PET-OMat-S (machine-learned potential) predicts that FeCoPdNi [Pmmm] has an E_form of -0.03 eV per atom.
EAM (force field) predicts that titanium [Cmcm, orthorhombic] has a cell volume per atom of 17.9 Å³/atom. In the lab, Ti (P63/mmc) shows a volume of 17.64 Å³/atom (diffraction).
PBE gives a (10-10) slab of merenskyite (palladium ditelluride) (17.5 Å film) an E_vac − EF of 4.71 eV.
PBEsol gives ordered Ga0.2Al0.8Sb [Imm2, orthorhombic] a cell volume per atom of 29.1 Å³/atom.
PBE predicts that a neutral native P interstitial in Al3P2As [P3m1, trigonal] (under -1.2% of biaxial strain in the (0001) plane ({111} on the underlying cubic axes), 24-atom cell) has a net spin magnetization integrated over the cell of 1 μB and a maximum local spin moment of 0.152 μB.
MACE-MPA-0 (machine-learned potential) predicts that a neutral native N interstitial in Sc3InGaN5 [Cm, monoclinic] (30-atom cell, from the pure elements) has an E_form of 2.32 eV.
r2SCAN+rVV10 gives an isolated sheet of Td-tungsten ditelluride (1 layer) an E_vac − EF of 4.66 eV. Measurements on WTe2 (Pmn21) find a work function of 4.9 eV ((001) face, laser ARPES).
PBE predicts that the (001) surface of MgTe [Fm-3m] (14.9 Å film) has a conduction band minimum below the vacuum level of 4.48 eV.
PBE0 predicts that titanium dioxide-II(100) surface (9.1 Å film) has a conduction band minimum below the vacuum level of 4.55 eV. In experiments on TiO2 (rutile, P42/mnm), the electron affinity is 4 eV (single crystal, vacuum-reduced n-type, derived using Au work function 4.9 eV, Au Schottky barrier height).
LDA gives fcc cobalt(001) surface (6.9 Å film) a calculated VBM–CBM gap of 0.00 eV. As measured, bulk Co (A1, Fm-3m) has a band gap of 0 eV (metallic, no gap).
PBE gives the (110) surface of TiMoCoAu [P4mm] (9.0 Å film) a calculated VBM–CBM gap of 0.00 eV.
LDA predicts that neutral antisite Cd on the Sc sublattice in ScCdAlO4 [R3m, rhombohedral] (28-atom cell, from the pure elements) (remark: doubtful: it includes the strain energy of another functional's geometry) has an E_form of 8.15 eV.